{"compound": "Ni2Cu4Al", "space_group": "R3m", "system": "-1.6% biaxial strain in the (0001) plane", "method": "r²SCAN", "density of states within about 0.2 eV of the Fermi level [states/eV per atom]": 0.580, "largest spin moment on one atom [μB]": 0.457}
{"compound": "NiSi (nickel monosilicide)", "space_group": "C2/m", "method": "r2SCAN+SOC", "density of states within about 0.2 eV of the Fermi level [states/eV per atom]": 0.300}
{"compound": "Mn2 Se4 Sn1", "space_group": "I4̄2m", "method": "r²SCAN", "transverse speed of sound in a polycrystal [km/s]": 1.703, "elastic Debye temperature [K]": 187.3}
{"compound": "Al1 Co1 Ir1 Nb1", "space_group": "P4₂/mmc", "method": "PET-OMat-S (machine-learned potential)", "remark": "without LO-TO splitting", "highest zone-center phonon [cm⁻¹]": 329}
{"compound": "Mo6 Pb1 Sn1", "space_group": "P4/mmm", "method": "r²SCAN", "bulk modulus [GPa]": 216}
{"compound": "TiS₃ (titanium trisulphide)", "space_group": "P2₁/m", "system": "shear strain of +1.5% between the [010] and [001] directions", "method": "HSE06+D3", "electron effective mass [electron masses]": 0.73}
{"compound": "AgSn2Se3", "space_group": "C2/m", "system": "Immm order", "method": "r²SCAN", "density of states within about 0.4 eV of the Fermi level [states/eV per atom]": 0.301}
{"compound": "half-Heusler hafnium nickel stannide", "method": "GW (G0W0@PBE)", "computed band gap [eV]": 0.98, "measured": "band gap 0.22 eV (half-Heusler, approximate, undoped)"}
{"compound": "Hf2 V1", "space_group": "C2/m", "method": "PET-OMat-S (machine-learned potential)", "remark": "without LO-TO splitting", "highest zone-center phonon [cm⁻¹]": 214}
{"compound": "Co3 Ge1 Te4", "space_group": "I4̄2m", "method": "PET-OMat-S (machine-learned potential)", "elastic constant C44 [GPa]": 16.61, "Poisson's ratio (Hill average)": 0.321, "longitudinal speed of sound in a polycrystal [km/s]": 2.832, "transverse speed of sound in a polycrystal [km/s]": 1.453, "elastic Debye temperature [K]": 165.1}
{"compound": "C₂H₆Hg₂O₆S₂", "space_group": "C2/c", "system": "under 3 GPa", "method": "HSE06+D3(BJ)", "computed band gap [eV]": 4.32}
{"compound": "Co1 N2 Sn2", "space_group": "I4/mmm", "method": "PBEsol+SOC", "computed band gap [eV]": 0.00}
{"compound": "Mn4Fe2PbSn", "space_group": "P-4m2", "method": "SevenNet-l3i5 (machine-learned potential)", "remark": "not the ground state; doubtful: it relaxed to a cell whose proportions differ from the given one's by over 8%", "formation energy [eV per atom]": 0.30}
{"compound": "Bi1 Cd2 Mg1 Sb1", "space_group": "Cmc2₁", "method": "MACE-MPA-0 (machine-learned potential)", "bulk modulus [GPa]": 34}
{"compound": "Fe1 Ni4 Pd4", "space_group": "I4/mmm", "method": "EAM (force field)", "volume [Å³ per atom]": 12.9}
{"compound": "Pd6FeAl2", "space_group": "Fmmm", "method": "SevenNet-0 (machine-learned potential)", "remark": "doubtful: it relaxed to a cell whose proportions differ from the given one's by over 8%", "lowest optical phonon at the zone centre (negative if imaginary) [cm⁻¹]": 43.63}
{"compound": "1T-niobium disulphide", "system": "-1% uniaxial strain parallel to [112̄0]", "method": "r2SCAN+D3(BJ)", "lattice constant a [Å]": 3.363, "lattice constant c [Å]": 5.874, "density [g/cm³]": 4.560, "mean distance to the nearest neighbour [Å]": 2.467, "shortest distance from S to its first shell of neighbours [Å]": 2.467, "longest distance from S to its first shell of neighbours [Å]": 2.471, "measured": "NbS2 (P-3m1): a = 3.42, c = 5.938 Å (film, 293 K, synchrotron powder XRD); unstrained NbS2 (rhombohedral, R3m): density 4.4 g/cm³ (298 K)"}
{"compound": "Ni1 S1 Se1", "space_group": "P2₁3", "method": "SCAN", "remark": "doubtful: it includes the strain energy of another functional's geometry", "formation energy [eV per atom]": -0.26}
{"compound": "As1 Cu1 Se4", "space_group": "C2/m", "method": "r2SCAN+D4", "density of states within about 0.2 eV of the Fermi level [states/eV per atom]": 0.506}
{"compound": "Cd1 In4 S1 Sb4", "space_group": "R3m", "method": "PET-OMat-S (machine-learned potential)", "remark": "without LO-TO splitting", "highest zone-center phonon [cm⁻¹]": 269}
{"compound": "Ru3 Ti1", "space_group": "Pm3̄m", "method": "PBEsol+SOC", "volume [Å³ per atom]": 13.8}
{"compound": "Ag1 Au1 Pd2 Sn4", "space_group": "P3̄m1", "method": "mBEEF", "volume [Å³ per atom]": 20.9}
{"compound": "Cl6 In1 Tl1", "space_group": "C2", "system": "under biaxial strain of -1.2% in the (001) plane", "method": "HSE06+BSE", "binding energy of the lowest direct exciton [eV]": 1.350, "energy of the lowest bright exciton [eV]": 2.756}
{"compound": "Mn2CoAl", "space_group": "F-43m", "method": "PBEsol+SOC", "computed band gap [eV]": 0.00}
{"compound": "Bi1 Hf1 Mg2 O6", "space_group": "R3", "system": "+2.4% biaxial strain parallel to (0001), zero out-of-plane strain", "method": "rSCAN", "density of states within about 0.2 eV of the Fermi level [states/eV per atom]": 0.480}
{"compound": "C6H6N2O2Se", "space_group": "P-1", "method": "HSE06+D3(BJ)", "remark": "doubtful: it includes the strain energy of another functional's geometry", "formation energy [eV per atom]": -0.14}
{"compound": "Ba2 Co3 O2 Sb2", "space_group": "I4/mmm", "method": "rMS-RPBEl", "computed band gap [eV]": 0.00}
{"compound": "Ga1 In1 Mg1 O6 Si1", "space_group": "R3", "method": "GGA-PBEsol", "volume [Å³ per atom]": 9.9}
{"compound": "Heusler NbCo₂Al", "space_group": "Fm3̄m", "system": "-0.5% uniaxial strain parallel to [001]", "method": "DFT-LDA", "density of states within about 0.2 eV of the Fermi level [states/eV per atom]": 0.731, "mean Fermi velocity [10⁵ m/s]": 2.290, "spin polarisation near the Fermi level [%]": 2.81, "largest spin moment on one atom [μB]": 0.822, "measured": "unstrained NbCo2Al (Fm-3m): ordered moment 0.67 μB (for Co)"}
{"compound": "C24H15F6O8PS8", "space_group": "P-1", "method": "revM06", "remark": "doubtful", "computed smallest direct gap [eV]": 1.214}
{"compound": "ordered Ge₁.₅Si₁.₅C", "space_group": "Pmm2", "system": "-3.6% [001] uniaxial strain, lateral dimensions fixed", "method": "HSE", "computed smallest direct gap [eV]": 0.443}
{"compound": "Al1 Hf1 Ni1 Pd1", "space_group": "P6̄m2", "method": "rSCAN", "formation energy [eV per atom]": -0.74}